Simulation summary

Task: estimate the r2SCAN result for CaCuSb (P63/mmc).
Answer: energy given off on taking up N2 0.00 eV per molecule and mass that the first step takes up as N2 0.0 %

Experimentally, PbO (P4/nmm) has a smallest direct gap of 2.84 eV (300 K, optical absorption).
Task: estimate the HSE06 result for PbO (Ibam).
Answer: computed least direct gap 3.33 eV

Q: What does r²SCAN+U give for the (201) surface of MnFeF5 (Pmma)?
A: The surface energy is 0.4 J/m2.

Task: estimate the r²SCAN+U result for Cu₂Ni₂O₅ (No. 2).
Answer: magnetic moment 0.2 μB/atom

Q: What does HSE06 give for Gd₅Ru₂O₁₂ (No. 12)?
A: The computed least direct gap is 2.11 eV and the computed band gap with spin-orbit coupling is 2.09 eV.

Q: What does r²SCAN+rVV10 give for BaY₂Te₄ (No. 12)?
A: The bulk modulus is 28 GPa.

In the lab, FeTe2 (Pnnm) shows a cohesive energy of 3.02 eV per atom (atomization enthalpy at 298 K, from formation enthalpy). In the lab, FeTe2 (frohbergite, Pnnm) shows a density of 8.094 g/cm³ (X-ray).
Q: What does r²SCAN+rVV10 give for FeTe₂ (No. 62)?
A: The density is 8.02 g/cm³ and the cohesive energy is 3.34 eV/atom.

Q: What does r²SCAN+U+rVV10 give for Fe₃Sb₂O₇Br (No. 160)?
A: The gain of the lowest order found, collinear or not, over the try's own is 2.9 meV per magnetic atom, the gain of a non-collinear order with the crystal held is 3.6 meV per magnetic atom, the angle between the nearest spins that lie on no one line is 122 °, the gain of a non-collinear order over the lowest collinear one is 2.4 meV per magnetic atom, the gain of a non-coplanar order over the lowest flat or collinear one is 0.0 meV per magnetic atom and the lead of the lowest order, collinear or not, over parallel spins is 38 meV per magnetic atom.

Q: What does HSE06 give for GaAl3O6 (P-1)?
A: The volume is 10 Å³/atom.

Task: estimate the r2SCAN result for NaCaP(111) (No. 129).
Answer: surface energy 0.6 J/m2

Q: What does r²SCAN+rVV10 give for Mg3BiAs2P (Pmmm)?
A: The formation energy is -0.4 eV/atom.

Q: What does r2SCAN give for NbV₅Au₂ (No. 115)?
A: The bulk modulus is 166 GPa.

Task: estimate the r2SCAN result for Bi₂RuO₆(110) (No. 2) (remark: perhaps lowered by a distortion).
Answer: surface energy 0.8 J/m2

Q: What does r²SCAN+rVV10 give for ZnBe₄Te₅ (No. 131)?
A: The formation energy is -0.4 eV/atom.

Q: What does r²SCAN, by a search for non-collinear orders give for Cs2Ag3HfF12 (C2)?
A: The net moment with spins free to turn is 0.00 μB per formula unit.

Task: estimate the r2SCAN result for Pd₂PtCuHg₂ (No. 99).
Answer: volume 16 Å³/atom

Task: estimate the r²SCAN+U result for MgNi3CoO6 (C2).
Answer: density 5.56 g/cm³

Q: What does r²SCAN+U give for SrMnWO6 (P2/c)?
A: The magnetic moment is 0.0 μB/atom.

Q: What does r2SCAN give for MnRhB (No. 62)?
A: The bulk modulus is 193 GPa.

Task: estimate the r2SCAN result for Zr₅C₄Sb (No. 194).
Answer: bulk modulus 185 GPa

Task: estimate the r²SCAN+U result for SrNiIrO₆ (No. 163).
Answer: volume 13 Å³/atom

Task: estimate the LAK result for ZnSi3P2 (I-4m2).
Answer: density 2.95 g/cm³ and energy above competing phases 58 meV/atom

Task: estimate the HSE06 result for Sr₂LaCoO₅ (No. 51).
Answer: magnetic moment 0.0 μB/atom

Q: What does r²SCAN+rVV10 give for PdTl6Te2 (Fm-3m)?
A: The magnetic moment is 0.0 μB/atom.

Task: estimate the G₀W₀@r²SCAN result for HfZrO₄ (No. 115).
Answer: computed excess of the least direct gap over the band gap by G0W0, before the exciton 0.08 eV

Q: What does r2SCAN give for Cr₄AlC₃ (No. 194)?
A: The density is 5.49 g/cm³, the cohesive energy is 5.07 eV/atom and the states at Fermi level is 0.722 per eV per atom.

Q: What does r2SCAN give for InAl3N4 (Cm)?
A: The formation energy is -1.2 eV/atom.

Q: What does r2SCAN give for ZrReO₄ (No. 109)?
A: The magnetic moment is 0.0 μB/atom.

Q: What does r2SCAN give for MnInAs (No. 129)?
A: The formation energy is -0.2 eV/atom.

Q: What does r2SCAN give for Sr₃Sc₃Sb₄ (No. 12) (remark: the magnetic order is undecided)?
A: The magnetic moment is 0.0 μB/atom.

In the lab, Al2O3 (phase not stated) shows a formation enthalpy of -400 kcal/mol (thermodynamic measurements).
Q: What does r²SCAN+rVV10 give for theta-Al₂O₃ (No. 12)?
A: The formation energy is -3.4 eV/atom.

Task: estimate the r²SCAN+rVV10 result for Sn3NbTe5 (P312).
Answer: formation energy -0.3 eV/atom